DFT results

cubic Tl3Sr [#225], wavelength: 532, thickness: 10
functional: GGA-PBEsol
least plasma energy over polarisations: 5.99 eV
ratio of the second-greatest to the greatest of the three principal plasma energies: 1
reflectance at 532 nm: 74 %
plasmonic quality −ε1/ε2 at 532 nm: 1.04
lightness L*: 89
redness a*: -1

Pd16S7 [I-43m]
functional: a learned potential, at 300 K with vibrations, on a structure that the potential relaxed and DFT didn't
volume at 300 K with vibrations by a learned potential: 15.44 Å³ per atom
experiment: volume 15.48 Å³/atom (diffraction)

NaDyPbSn [P4mm]
functional: r²SCAN
volume: 27.5 Å³ per atom

tetragonal InKTe2 [#140], temperature: 300
functional: self-consistent phonons (a learned potential corrected by r2SCAN+rVV10, on DFT's structure as the potential relaxed it when warm)
lowest static frequency in the superlattice at 300 K by SCPH in a potential corrected to r2SCAN: 26 cm⁻¹
static frequency of the softest mode that doubles the cell at 300 K by SCPH in a potential corrected to r2SCAN: 32 cm⁻¹
static frequency of the lowest optical mode at Γ at 300 K by SCPH in a potential corrected to r2SCAN: 51 cm⁻¹
anharmonicity σ at 300 K by SCPH in a potential corrected to r2SCAN+rVV10: 0.23
volume at 300 K by SCPH in a potential corrected to r2SCAN: 34.66 Å³ per atom
vibrational free energy at 300 K by SCPH in a potential corrected to r2SCAN: -64.2 meV per atom
experiment: volume 33.53 Å³/atom (diffraction)

SrZn2N2 [P-3m1]
functional: HSE
assured density-of-states mass of the electrons in HSE06: 0.17 mₑ
complexity factor of the holes in HSE06: 2.5
density-of-states mass of the holes in HSE06: 1.40 mₑ
hole mass in HSE06, in the lightest direction: 0.62 mₑ
hole mass in HSE06, in the heaviest direction: 1.32 mₑ
least vertical distance from the holes' band to the next, near its edge, in HSE06: 0.00 eV

LiCu2AlP2 [P-4m2]
functional: r²SCAN
magnetic moment: 0.00 μB per atom

Y2MgZn2 [I4/mmm]
functional: r²SCAN
volume: 22.8 Å³ per atom

orthorhombic MgSrK2I6 [#36]
functional: r²SCAN
formation energy: -1.63 eV per atom

orthorhombic Li2WO4 (dilithium tungstate) [#62]
functional: r²SCAN
density: 5.25 g/cm³
energy above competing phases: 82 meV/atom
cohesive energy: 5.55 eV/atom

orthorhombic Ag2Na4Se3 [#44]
functional: HSE
magnetic moment: 0.00 μB per atom

PrMg2PdZn2 [Amm2]
functional: r²SCAN
formation energy: -0.43 eV per atom

cubic SrK6O4 [#215]
functional: HSE
computed band gap: 3.06 eV